DFT results

compound & symmetry & system & theory & remark & result & measured \\
\hline
tetragonal LaAgTa2O7 & I-4m2, No. 119 & - & DFT-PBE & - & m_e* 0.52 m0 & - \\
monoclinic Ti2Ni2GeSi3 & Pm, No. 6 & +1% biaxial strain parallel to (001) & DFT (LDA) & - & density of electronic states g(E) within roughly 0.2 eV on either side of the Fermi level 0.598 states/eV per atom; strain energy 1.914 meV atom⁻¹; average in-plane stress (tensile positive) 2.196 GPa & - \\
tetragonal GeO2 & - & under uniaxial strain of -0.75% in the [110] direction & DFT-PBE & - & V/N 10 Å³/atom & unstrained GeO2 (P42/mnm): volume = 9.26 Å³/atom (diffraction) \\
trigonal ordered GaTe0.25Se0.75 & P3m1, No. 156 & +0.8% biaxial strain parallel to (0001) & PBE+D3(BJ) & - & strain perpendicular to the (0001) plane -0.529 % & - \\
orthorhombic SnGeSi2O8 & Immm, No. 71 & under uniaxial strain of -2% in the [100] direction & rigid-ion Morse (force field) & - & strain energy 4.498 meV atom⁻¹; uniaxial stress σ (positive in tension) -7.756 GPa & - \\
W4MoN5 & P-6m2 & +2% biaxial strain in the (0001) plane & LAK & - & density of electronic states g(E) within roughly 0.2 eV on either side of the Fermi level 0.574 states/eV per atom; strain energy 16.08 meV atom⁻¹; average in-plane stress (tensile positive) 12.20 GPa & - \\
orthorhombic PtNiSi2 & Pmc2_1, No. 26 & +2% biaxial strain in (010), no Poisson relaxation & DFT (LDA) & - & calculated E_gap 0.0 eV & - \\
hexagonal InB2N3 & P6_3/mmc, No. 194 & - & PET-OMat-S (machine-learned potential) & doubtful: it includes the strain energy of another functional's geometry & E_form 1.0 eV/atom & - \\
Ga3PAs2 & P3m1 & +0.75% biaxial strain in the (0001) plane & GFN1-xTB (tight binding) & - & V/N 24 Å³/atom & - \\
A-La2O3 & - & -1.5% biaxial strain parallel to (0001) & DFT (LDA) & - & calculated lowest direct bandgap 3.804 eV & La2O3 (C-form, Ia-3): optical gap = 5.6 eV (film, onset of strong absorption, UV absorption edge) \\
monoclinic ordered Mg0.5Zn0.5O & C2/m, No. 12 & - & DFT-PBE & - & E_form -2.0 eV/atom & - \\
orthorhombic LiAlTi2O6 & Pmm2, No. 25 & - & DFT-r2SCAN & doubtful: two programs disagree under PBEsol & direction-averaged hole mass m_h (harmonic mean) 1.741 m0 & - \\